Simulation summary

crystal; space group; system; method; remark; result; lab value
trigonal ordered InAs0.5Sb0.5; #156; (11-20)-oriented surface, 8.9-Å-thick slab; rSCAN; doubtful: it includes the strain energy of another functional's geometry; surface energy σ 0.4 J/m2; -
orthorhombic Sr3Ir2O7; #68; neutral H_i, supercell of 48 atoms; r²SCAN; -; max. displacement of host atoms 0.597 Å; -
MoNi4; I4/m; -; GGA-PBE; -; computed band gap 0.0 eV; band gap = 0 eV (metallic, no gap)
rhombohedral CoNi3Al4; #166; Ru_Co, substitution level 1/4; LDA; -; D(E) averaged from about 0.4 eV below to about 0.4 eV above E_F 0.501 states/eV per atom; -
orthorhombic MgBe2B2O6; #58; -; GGA-PBEsol; -; heat of formation -2.5 eV/atom; -
CoNiGeSi; P21/m; -; PET-OMat-S (machine-learned potential); -; minimum optical phonon frequency ω_min at the Γ point (imaginary modes negative) 124.0 cm^-1; -
monoclinic Si3Ge2Sn; #8; -; r²SCAN; -; heat of formation 0.1 eV/atom; -
hexagonal Li3Mg3Hg2; #187; neutral V_Li, supercell of 24 atoms; GGA-PBEsol; -; "average outward displacement of the defect's nearest neighbors -0.035 Å; max. displacement of host atoms 0.205 Å"; -